[r2SCAN+rVV10] Sn2SbSe6 (#162): volume = 27 Å³ per atom
[r2SCAN] Zr4O2N3 (#166): shear modulus = 86 GPa, Young's modulus = 220 GPa
[r2SCAN+rVV10] Ca3TeSe2 (#71): bulk modulus = 49 GPa
[r2SCAN] GaYTe (#164): volume = 30 Å³ per atom
[HSE06] ZnSe (Pbam): computed least direct gap = 2.53 eV [experiment: ZnSe (F-43m): band gap = 2.67 eV (300 K, direct)]
[PBEsol] Th2PO2 (#164): bulk modulus = 154 GPa
[r2SCAN] Co2Ni (Pnma): volume = 11 Å³ per atom
[r2SCAN+rVV10] Sc2Ge3Br (#63): shear modulus = 42 GPa, Young's modulus = 98 GPa
[r2SCAN] In8Ga3N11 (Cmc21): shear modulus = 69 GPa, Young's modulus = 179 GPa
[r2SCAN] kesterite ZnCu2SiTe4: energy of formation = -0.2 eV per atom
[HSE06] VTiO4 (#51): computed band gap = 0.6 eV
[r2SCAN] Ti4TaN5 (I4/m): shear modulus = 195 GPa, Young's modulus = 482 GPa
[r2SCAN+rVV10] H2BPO5 (P1), (1-10) surface: surface energy = 0.8 J/m²
[r2SCAN] NdOBr (P4/nmm): bulk modulus = 30 GPa
[r2SCAN] MoO5P (#85): volume = 12 Å³ per atom [experiment: MoO5P (Cc): volume = 12.23 Å³/atom (300 K, diffraction)]
[r2SCAN+rVV10] Mo3InO6 (#11): energy of formation = -1.8 eV per atom